First-principles data

monoclinic Mg6TeS4Se (Cm) by AM05 → computed min. direct gap 2.889 eV
CdI2-type silicon(IV) sulfide by CAM-B3LYP → computed band-gap energy 5.12 eV
monoclinic Mg2VO4 (magnesium vanadium oxide) (C2/m) by r2SCAN → largest atomic spin magnetic moment 0.862 Bohr magnetons
Pb3Mg2S3Se2 (R3m) by PBEsol → bulk elastic modulus 62 GPa
infinite-layer CuCaO2, [100] axis strained by +2%, remaining dimensions unchanged by HSE06 → density of states within about 0.2 eV of the Fermi energy 0.143 states/eV per atom, strain energy per atom 4.054 meV atom⁻¹, axial stress under uniaxial loading (tensile positive) 5.380 GPa
Sc3MgO (Pm-3m), on the lattice of Sc3ZnO by LDA → density of states within about 0.2 eV of the Fermi energy 0.641 states/eV per atom
tetragonal ordered AlP0.25As0.5Sb0.25 (P-42m) by HSE06 → computed min. direct gap 1.263 eV
PdCuBiO (P4/nmm) by MACE-MPA-0 (machine-learned potential) → softest optical mode frequency at q = 0 (negative if unstable) 24.49 cm⁻¹
rhombohedral GaAlTe3 (gallium aluminum telluride) (R32) by LDA → E_f -0.25 eV per atom
rhombohedral SrNiCuAl intermetallic (R3m) by PET-OMat-S (machine-learned potential) → softest optical mode frequency at q = 0 (negative if unstable) 79.75 cm⁻¹
hexagonal TiZnAl intermetallic (P-6m2), with the lattice vectors of TiZnGa by optPBE-vdW → softest optical mode frequency at q = 0 (negative if unstable) 101.2 cm⁻¹
NaCl-type strontium monoselenide by B3PW91 → computed min. direct gap 4.312 eV; vs expt.: smallest direct gap = 4.47 eV (NaCl type, single crystal, 2 K, direct gap at X point)
tetragonal MgLi2GeS4 (I-4) by PBEsol → low-frequency dielectric constant 7.1
orthorhombic AlNiPtCo2Si (I212121) by HSE06 → mean atomic volume 13.2 Å^3/atom
hexagonal Hf2TiN (hafnium titanium nitride) (P63/mmc) by MACE-MPA-0 (machine-learned potential) → VRH shear modulus G 81.10 GPa, modulus of elasticity (Hill average) 209.8 GPa, C11 295.9 GPa, C12 110.0 GPa, C13 97.98 GPa, C33 319.3 GPa
tetragonal LaAu2Zn2 intermetallic (I4/mmm), [001] axis strained by +1.5%, remaining dimensions unchanged by HSE06 → computed band-gap energy 0.00 eV
vacancy-ordered double perovskite cesium hexabromozirconate by PET-OMat-S+D3(BJ) (machine-learned potential) → softest optical mode frequency at q = 0 (negative if unstable) 29.65 cm⁻¹
Ba4N2HCl (R-3m) by PBEsol → reciprocal of the direction-averaged inverse hole effective mass 1.347 m_0, VRH shear modulus G 20.20 GPa, modulus of elasticity (Hill average) 51.91 GPa, C11 70.92 GPa, C12 27.53 GPa
hexagonal RuZn2Ge (ruthenium zinc germanide) (P63/mmc) by LDA → density of states within about 0.2 eV of the Fermi energy 0.491 states/eV per atom
tetragonal Al2GaP2Sb (I-4m2), -3.6% uniaxial strain parallel to [001] by HSE06 → computed band-gap energy 1.58 eV
tetragonal Fe2Ni3Pt intermetallic (P4/mmm) by PBEsol → ρ 11.51 g/cc, average nearest-neighbor distance 2.492 Å, lattice parameter a 2.567 Å, lattice parameter c 10.56 Å, mean distance between the platinum site and the 12 closest atoms 2.611 Å
rhombohedral ZrSSe (R-3m), with the lattice vectors of PtSSe by r²SCAN+D3(BJ) (remark: without LO-TO splitting) → highest optical phonon frequency at Γ 372 cm⁻¹
L12 NiAu3 (Pm-3m) by HSE06 (remark: doubtful: it includes the strain energy of another functional's geometry) → total energy with respect to the P4/mmm structure 48.70 meV atom⁻¹
tetragonal ordered Sc0.4In0.2Al0.4N (I4mm) by PBEsol → Debye temperature from elastic constants 797.9 K
Ba3CaS4 (Cmmm) by SevenNet-l3i5 (machine-learned potential) → mean atomic volume 31.1 Å^3/atom
tetragonal LaTi2Ir2 intermetallic (I4/mmm) by r2SCAN → computed band-gap energy 0.00 eV
monoclinic PtCl3I (C2/m), (001) in-plane biaxial strain of +1.2% by HSE06+D3(BJ) → computed band-gap energy 1.21 eV
tetragonal Y2BiO2 (yttrium bismuth oxide) (I4/mmm), (100) in-plane biaxial strain of +1.2% by r2SCAN → lattice parameter c 13.65 Å, ρ 6.804 g/cc, average nearest-neighbor distance 2.490 Å, shortest Y nearest-neighbour distance 2.218 Å, distance from yttrium to the furthest atom in its first coordination sphere 2.239 Å, strain component in the direction normal to (100) -1.152 %; vs expt.: unstrained Y2BiO2 (I4/mmm): c = 13.25 Å (powder)
B2 CoTi, (110) in-plane biaxial strain of +2% by HSE06 (remark: doubtful) → density of states within about 0.2 eV of the Fermi energy 0.304 states/eV per atom, spin polarisation near the Fermi level 58.69 %, largest atomic spin magnetic moment 1.727 Bohr magnetons
hexagonal ordered K0.5Li0.5O (P63/mmc) by CAM-B3LYP → computed min. direct gap 6.692 eV
tetragonal YAu3P (yttrium gold phosphide) (P4mm) by PET-OMat-S (machine-learned potential) → E_f -0.52 eV per atom
chalcopyrite zinc germanium diarsenide (I-42d) by HSE06 → computed band-gap energy 0.97 eV; vs expt.: band gap = 1.15 eV (chalcopyrite, at Γ)